{"compound": "hexagonal Au1 In1 Zr1", "space_group": "P63/mmc", "method": "SevenNet-0 (machine-learned potential)", "remark": "without LO-TO splitting", "top optical phonon [cm-1]": 136}
{"compound": "orthorhombic Au1 Rb1 Te2 Zn1", "space_group": "Cmme", "method": "BLYP+D3(BJ)", "remark": "doubtful: it includes the strain energy of another functional's geometry", "energy of formation [eV/atom]": -0.45}
{"compound": "zinc-blende magnesium selenide", "space_group": "F-43m", "system": "Rh_Mg, dopant: Rh, 3.7%", "measured": "undoped MgSe (zinc blende, F-43m): band gap 4.05 eV (300 K)", "method": "HSE", "calculated widest gap near the Fermi level [eV]": 2.166, "calculated gap between filled and empty levels [eV]": 2.166, "net spin moment of the cell [μB]": 3, "largest spin moment on one atom [μB]": 1.946}
{"compound": "orthorhombic Ge1 O4 Sn1", "space_group": "Pmmm", "system": "Pb_Sn (site 2 of 2), 1/6 substitution", "method": "r2SCAN+SOC", "substitution energy [eV]": 3.64}
{"compound": "monoclinic Ag3 Ca2 In2(100) surface", "space_group": "C2/m", "system": "10.2-Å-thick slab", "method": "r²SCAN", "density of states within about 0.2 eV of the Fermi level [states/eV per atom]": 0.563}
{"compound": "monoclinic Ag1 Ga1 S3 Zn1", "space_group": "Cm", "method": "SevenNet-0 (machine-learned potential)", "bulk modulus [GPa]": 60}
{"compound": "orthorhombic copper zinc silicon selenide", "space_group": "Pmn21", "system": "C_Si, 1/4 substitution", "measured": "Cu2ZnSiSe4 (Pmn21): band gap 2.35 eV (roughly, a direct gap, at room temperature, by electrolyte electroreflectance, on a single crystal)", "method": "HSE", "calculated widest gap near the Fermi level [eV]": 1.428, "calculated gap between filled and empty levels [eV]": 1.428}
{"compound": "tetragonal La4 Se3 Sn1", "space_group": "I4/mmm", "method": "HISS", "density of states within about 0.2 eV of the Fermi level [states/eV per atom]": 0.338}
{"compound": "SnGe11", "space_group": "P31m", "system": "neutral Ge vacancy (site 3 of 5), 36-atom cell, Ge-rich", "method": "r²SCAN", "defect formation energy [eV]": 2.21}
{"compound": "monoclinic Al1 Ga3 Ru2", "space_group": "C2", "method": "TM", "energy of formation [eV/atom]": -0.57}
{"compound": "tetragonal Ba1 Ca2 Sr1 Te8", "space_group": "P422", "method": "LDA", "remark": "doubtful: it includes the strain energy of another functional's geometry", "energy of mixing from BaCaTe4 and SrCaTe4 in the P4/nbm structure [meV/atom]": 2.257}
{"compound": "A15 V3Ir", "system": "Pb_V, 1/24 substitution", "method": "HSE", "density of states within about 0.4 eV of the Fermi level [states/eV per atom]": 0.444}
{"compound": "LiTlCl4", "space_group": "C2/m", "system": "sheet, 3 layers", "method": "HSE06+D3", "remark": "doubtful", "hole mass (harmonic mean over directions) [m_e]": 1.391}
{"compound": "trigonal Se1 Te3 W2", "space_group": "P-3m1", "system": "W_Te× (site 1 of 3), 48 atoms per supercell", "method": "rVV10", "remark": "doubtful", "net spin moment of the cell [μB]": 0.185, "largest spin moment on one atom [μB]": 0.043}
{"compound": "monoclinic Ba2 Ga2 O5", "space_group": "C2/m", "method": "MACE-MPA-0 (machine-learned potential)", "shear modulus (Hill average) [GPa]": 41.17, "Young's modulus (Hill average) [GPa]": 106.0, "highest zone-centre vibration of the computed cell [cm⁻¹]": 591.5, "Poisson's ratio (Hill average)": 0.288, "longitudinal speed of sound in a polycrystal [km/s]": 4.881, "transverse speed of sound in a polycrystal [km/s]": 2.663}
{"compound": "Sc2Zn3Al", "space_group": "P63/mmc", "system": "(10-10) surface, 4.5 Å film", "method": "rev-vdW-DF2", "density of states within about 0.2 eV of the Fermi level [states/eV per atom]": 1.186}
{"compound": "tetragonal Bi1 Sc4 Te3", "space_group": "I4/mmm", "method": "GGA-PBEsol", "density of states within about 0.4 eV of the Fermi level [states/eV per atom]": 0.669}
{"compound": "rhombohedral Mg2 Se2 Te3 Zn3(11-20) surface", "space_group": "R3m", "system": "6.4-Å-thick slab", "method": "GGA-PBEsol", "ionization energy [eV]": 5.42}
{"compound": "trigonal In3 N2 Y9", "space_group": "P-3m1", "system": "Pb_In (site 2 of 2), 1/6 substitution", "method": "r2SCAN+rVV10", "substitution energy [eV]": 0.08}
{"compound": "rhombohedral gallium(II) sulfide", "space_group": "R-3m", "system": "Ca_Ga, 1/14 substitution", "method": "r2SCAN+D3(BJ)", "lattice constant a [Å]": 3.647, "lattice constant c [Å]": 24.21, "mean distance from the doped site to its 4 nearest neighbours [Å]": 2.633, "change in volume per atom [%]": 7.663}
{"compound": "Ti3Mn4Cr", "space_group": "Im-3m", "method": "GGA-PBEsol", "density [g/cm³]": 7.112, "mean distance to the nearest neighbour [Å]": 2.506, "lattice constant a [Å]": 5.788, "mean distance from Cr to its 8 nearest neighbours [Å]": 2.506, "mean distance from Mn to its 8 nearest neighbours [Å]": 2.506}
{"compound": "cubic Ca4 Cu1", "space_group": "Pm-3m", "system": "Au_Cu, 1/8 substitution", "method": "HSE", "remark": "doubtful", "density of states within about 0.4 eV of the Fermi level [states/eV per atom]": 0.803}
{"compound": "Ga7P4Sb3", "space_group": "Cm", "system": "neutral Sb vacancy (site 2 of 3), 42-atom cell, from the pure elements", "method": "GGA-PBEsol", "remark": "doubtful", "defect formation energy [eV]": 2.00}
{"compound": "orthorhombic Ag1 As1 Cu2 Se4", "space_group": "Fmm2", "method": "HSE", "calculated band gap [eV]": 0.46}